First-principles data

[r²SCAN] NbTiSr2O6 (P4/mmm): DOS near EF (about ±0.2 eV) = 0.198 states/eV per atom
[PBEsol] ordered CsI0.5Br0.5 (Fm-3m): static dielectric constant = 8.7
[PET-OMat-S (machine-learned potential)] Co3TaNb2 (Cm): GH = 33.44 GPa, isotropic Young's modulus in the Voigt–Reuss–Hill (VRH) scheme = 94.65 GPa, VRH Poisson's ratio = 0.415, longitudinal acoustic velocity (polycrystalline average) = 4.703 km/s, polycrystalline transverse sound velocity = 1.790 km/s, Debye temperature (elastic) = 248.4 K
[PBE] NiCoFe2 (Pmmm), biaxially strained by +2% in the (001) plane: DOS near EF (about ±0.2 eV) = 1.056 states/eV per atom, avg. Fermi velocity vF = 2.925 10⁵ m/s, spin polarisation near the Fermi level = -29.41 %, maximum local spin moment = 2.391 μ_B
[PBEsol] gamma′-AlPt3: DOS near EF (about ±0.2 eV) = 0.655 states/eV per atom, avg. Fermi velocity vF = 3.876 10⁵ m/s
[PET-OMAD-S (machine-learned potential)] Ni2FeTi2Zr (P21/m), biaxially strained by +1% in the (001) plane: mean atomic volume = 14.1 Å³ per atom
[PBEsol] TiCaO3 (Amm2) (remark: without LO-TO splitting): highest phonon wavenumber at q = 0 (without LO–TO splitting) = 636 cm^-1
[GLLB-SC] ordered Ge1.5Si1.5N4 (Pm): computed minimum direct band gap = 4.961 eV
[PBEsol] ordered In0.75Ga0.25P (Pmm2), biaxially strained by +3% in the (001) plane: hole effective mass (harmonic mean over directions) = 0.113 m₀, strain energy = 12.26 meV per atom, average in-plane stress (tensile positive) = 2.677 GPa
[PBE] Fe2Ti2Ba2As4O (I4/mmm), biaxially strained by +1.2% in the (001) plane (remark: doubtful): DOS near EF (about ±0.4 eV) = 0.696 states/eV per atom, strain energy = 3.197 meV per atom, average in-plane stress (tensile positive) = 2.157 GPa
[PBE+D3(BJ)] In4Te2SeS (P3m1): softest optical mode frequency at q = 0 (negative if unstable) = 21.04 cm^-1
[r²SCAN] HfIn2MgO6 (P-3m1), +1.5% strain applied along the [11-20] axis: strain energy = 1.099 meV per atom, σ (uniaxial, tension positive) = 1.845 GPa
[LDA] TiReS2Se2 (P3m1): formation energy from the elements = -0.77 eV atom⁻¹
[vdW-DF-cx] Ga2AlIn3P6 (P31m): hole effective mass (harmonic mean over directions) = 0.243 m₀
[RPBE] ordered Si0.5Ge2.5N4 (Pm), biaxially strained by -0.8% in the (001) plane: computed band gap Eg = 2.81 eV
[PBE] SnMgO2 (P-6m2), keeping the MgZnO2 lattice: DOS near EF (about ±0.2 eV) = 0.178 states/eV per atom, avg. Fermi velocity vF = 4.021 10⁵ m/s, C11 = 222.8 GPa, C12 = 474.4 GPa, C13 = 145.2 GPa, C33 = 501.8 GPa
[r²SCAN] CrReO3F2 (P21/m): magnetization M = 0.43 μ_B/atom
[r²SCAN] Li2ClF (P4/mmm): mean atomic volume = 12.9 Å³ per atom
[PBE+SOC] Ru2WTi (P4/mmm): DOS near EF (about ±0.2 eV) = 0.728 states/eV per atom, avg. Fermi velocity vF = 4.422 10⁵ m/s
[PBE] ordered Ge0.1Si0.9 (Imm2) (remark: doubtful: it includes the strain energy of another functional's geometry): formation energy from the elements = 0.01 eV atom⁻¹
[PBEsol] InScO3 (R3c), biaxially strained by +1.2% in the (0001) plane: mean atomic volume = 12.3 Å³ per atom
[PBE] Li2NiMn3O8 (R-3m), +0.5% biaxial strain in the (0001) plane (remark: not the ground state): unit-cell parameter a = 5.800 angstrom, unit-cell parameter c = 14.46 angstrom, crystallographic density Dx = 4.322 g/cc, mean NN distance = 1.933 angstrom, smallest first-neighbour distance of manganese = 1.912 angstrom, d_max from Mn to its first coordination shell = 1.958 angstrom
[MACE-MPA-0 (machine-learned potential)] Al2GaB3As6 (P3m1): GH = 35.84 GPa, isotropic Young's modulus in the Voigt–Reuss–Hill (VRH) scheme = 92.78 GPa, C11 = 117.4 GPa, C12 = 52.70 GPa, C13 = 43.50 GPa, C33 = 167.5 GPa
[r²SCAN] Hf3C2 (P63/mmc): mean atomic volume = 15.1 Å³ per atom
[PET-OMat-S (machine-learned potential)] CoIrSi2 (P21): formation energy from the elements = -0.57 eV atom⁻¹
[PBE] ZrYS2 (R-3m), at p = 3 GPa: mean atomic volume = 18.9 Å³ per atom
[PET-MAD-S 1.6 (machine-learned potential)] LuB4 (P4/mbm): mean atomic volume = 9.7 Å³ per atom
[rev-vdW-DF2] BN (Fmm2), biaxially strained by -2.4% in the (010) plane: unit-cell parameter a = 2.452 angstrom, cell length b = 6.541 angstrom, unit-cell parameter c = 4.240 angstrom, crystallographic density Dx = 2.424 g/cc, mean NN distance = 1.414 angstrom, smallest first-neighbour distance of nitrogen = 1.414 angstrom; vs experimental value: unstrained BN (cubic (β), F-43m): density 3480 kg/m³
[r²SCAN] tetragonal MoB: mean atomic volume = 10.3 Å³ per atom; vs experimental value: volume 10.23 Å³/atom (diffraction)
[r²SCAN] ordered WS0.5Se1.5, 2D slab: computed band gap Eg = 1.83 eV
[PBE] ordered Si0.5Ge0.5 (P3m1), at p = 2 GPa: mean atomic volume = 21.5 Å³ per atom
[PBEsol] hexagonal CdS, biaxially strained by -1% in the (10-10) plane: mean atomic volume = 24.6 Å³ per atom; vs experimental value: unstrained CdS (P63mc): volume 25.12 Å³/atom (diffraction)